| crystal | symmetry | system | theory | result | expt. |
|---|---|---|---|---|---|
| monoclinic Ga1 N3 Zn3 | P21/c | - | DFT (r2SCAN) | computed least direct gap 0.26 eV | - |
| orthorhombic Hg1 Li4 S3 | Amm2 | - | HSEsol | computed least direct gap 3.70 eV; density 3.70 g/cm³; energy above competing phases 27 meV/atom | - |
| triclinic MgSO3·5H2O | P1 | - | hybrid DFT (HSE06) | computed least direct gap 6.72 eV | - |
| tetragonal Ba3 Hf2 O7 | I4/mmm | - | hybrid DFT (HSE06) | computed least direct gap 5.29 eV | - |
| monoclinic Bi1 Sc3 Te6 | P21/m | - | r²SCAN+rVV10 | computed least direct gap 0.25 eV | - |
| VMo4N6 | P6322 | - | DFT (r2SCAN) | computed least direct gap 0.18 eV; computed band gap with spin-orbit coupling 0.12 eV | - |
| orthorhombic Ca1 O6 Ru2 | Pnma | - | hybrid DFT (HSE06) | computed least direct gap 1.43 eV | - |
| rhombohedral Be2 Mg2 N2 O1 | R-3m | - | hybrid DFT (HSE06) | computed least direct gap 5.43 eV | - |
| Cs3PdO2 | P42/mnm | - | hybrid DFT (HSE06) | computed least direct gap 1.73 eV | - |
| LaBi2ScO6 | P21 | - | r²SCAN+rVV10 | computed least direct gap 3.18 eV | - |
| CeVO4 | C2/m | - | hybrid DFT (HSE06) | computed least direct gap 2.27 eV; density 4.61 g/cm³; energy above competing phases 174 meV/atom | CeVO4 (I41/amd): band gap 1.8 eV (powder, diffuse reflectance), density 4730 kg/m³ (295 K) |
| Bi2CuCoO6 | P21/m | - | r²SCAN+U+rVV10 | computed least direct gap 0.47 eV | - |
| triclinic Cs10 Ga9 H4 Mn1 O24 | P1 | - | hybrid DFT (HSE06) | computed least direct gap 1.64 eV; computed band gap with spin-orbit coupling 1.61 eV | - |
| monoclinic Pt1 Se5 Y2 | C2/m | - | r²SCAN+rVV10 | computed least direct gap 0.95 eV | - |
| monoclinic Al1 Ga1 Ge1 O5 | P2/m | non-spin-polarized | r²SCAN+U | computed least direct gap 3.41 eV | - |
| tetragonal F8 Hf1 Pb1 | I-4m2 | - | hybrid DFT (HSE06) | computed least direct gap 4.43 eV | - |